{"compound": "zincblende aluminum antimonide", "method": "PET-OMat-S (machine-learned potential)", "cell volume per atom [Å^3/atom]": 30.2, "experiment": "volume 28.86 Å³/atom (diffraction)"}
{"compound": "Ba2ZrNbO6", "space_group": "P4/mmm, tetragonal", "method": "SevenNet-0 (machine-learned potential)", "cell volume per atom [Å^3/atom]": 14.9}
{"compound": "ordered PbZr0.5Hf0.5O3", "space_group": "P4/mmm, tetragonal", "method": "SevenNet-l3i5 (machine-learned potential)", "cell volume per atom [Å^3/atom]": 14.6}
{"compound": "CsMo2Se6", "space_group": "Fd-3m, cubic", "method": "DFT-PBE", "cell volume per atom [Å^3/atom]": 32.6}
{"compound": "LaAlTe3", "space_group": "I-4m2, tetragonal", "method": "DFT-PBEsol", "cell volume per atom [Å^3/atom]": 36.1}
{"compound": "Sc2O3 (scandium oxide)", "space_group": "P-3m1, trigonal", "method": "PET-OMat-S (machine-learned potential)", "cell volume per atom [Å^3/atom]": 11.3, "experiment": "Sc2O3 (Ia-3): volume 11.92 Å³/atom (diffraction)"}
{"compound": "Ru2FeNi", "space_group": "C2/m, monoclinic", "method": "MACE-MPA-0 (machine-learned potential)", "cell volume per atom [Å^3/atom]": 12.8}
{"compound": "ordered HfTa0.5Nb0.5C2", "space_group": "Cmmm, orthorhombic", "method": "PET-MAD-S 1.6 (machine-learned potential)", "cell volume per atom [Å^3/atom]": 11.7}